Computed values

compound; symmetry; system; method; result; measured
rhombohedral Sb2Te3; R-3m; on the r2SCAN+rVV10 structure; AFQMC; energy required to separate the solid into free neutral atoms 2.71 eV/atom; cohesive energy = 2.53 eV per atom (heats of formation)
V4KO10; Cmcm; -; AM05; net spin moment 0.00 μ_B/atom; -
CoNb2O6; Pbcn; -; RPBE; average volume per atom 11.9 Å³/atom; volume = 11.32 Å³/atom (diffraction)
orthorhombic LaGaO3; Pnma; -; r²SCAN0; ε_∞ 4.16; -
HgCl2; Pnma; -; r²SCAN+D3; "unit-cell parameter a 12.697 Å; b-axis lattice constant 5.906 Å; c-axis lattice parameter 4.304 Å"; a = 12.735, b = 5.963, c = 4.325 Å (diffraction, on the paper's own axes)
Cs2CdGe3S8; P212121; -; HSE06+D3; enthalpy of formation -0.83 eV/atom; -
InNaO2; R-3m; -; r2SCAN; enthalpy of formation -1.89 eV/atom; -
full-Heusler SnTiPd2; -; -; PET-MAD (a learned potential that was trained on r²SCAN), at its own relaxed structure and not DFT's; average volume per atom 16.6 Å³/atom; -